| Formula | Symmetry | System | experimental value | Method | Result |
|---|---|---|---|---|---|
| ScLiSi | #189 | - | - | r2SCAN | magnetic moment 0.00 μ_B/atom |
| Hg3Rb3Cl5 | #10 | - | - | r2SCAN+rVV10 | volume per atom 34.5 Å3/atom |
| aluminium arsenate | #65 | - | - | PBE | computed minimum direct band gap 1.25 eV |
| Cd2PI | #26 | - | - | r2SCAN | theoretical density 4.98 g/cm3; E_compound − E_competing phases 5 meV per atom; atomization energy per atom 2.09 eV per atom |
| Rb4Hg3Sn3F18 | C2/m | - | - | r2SCAN+rVV10 | theoretical density 5.77 g/cm3; E_compound − E_competing phases 4 meV per atom; atomization energy per atom 3.79 eV per atom |
| ZrBrCl | #160 | - | - | r2SCAN+rVV10 | theoretical density 4.95 g/cm3; E_compound − E_competing phases 3 meV per atom; atomization energy per atom 4.69 eV per atom |
| potassium niobium oxide | #160 | - | KNbO3 (orthorhombic perovskite, Amm2): formation enthalpy = -1336 kJ/mol (powder, 298 K, oxide melt solution calorimetry with thermochemical cycle) | r2SCAN | formation enthalpy -1.98 eV per atom |
| bismuth telluride iodide | #156 | - | - | r2SCAN, of the electrons alone, at long wavelengths | birefringence 0.767; refractive index (RI) 3.236 |
| ordered Mg0.4Zn0.6Pd | #123 | - | - | phonons alone in r2SCAN, at 300 K | electron λ_mfp (300 K, r2SCAN) 29.1 nm |
| ordered ZnSn0.5Ge0.5As2 | #82 | start: HSE06 | - | GW (G0W0 from HSE06) | computed band gap 1.04 eV |
| Ca2RuH6 | Fm-3m | - | density = 3.32 g/cm³ (fluorite-type metal lattice) | r2SCAN | theoretical density 3.35 g/cm3; E_compound − E_competing phases -265 meV per atom; atomization energy per atom 3.43 eV per atom |
| Cd2LiSbTe | #115 | - | - | r2SCAN | volume per atom 28.9 Å3/atom |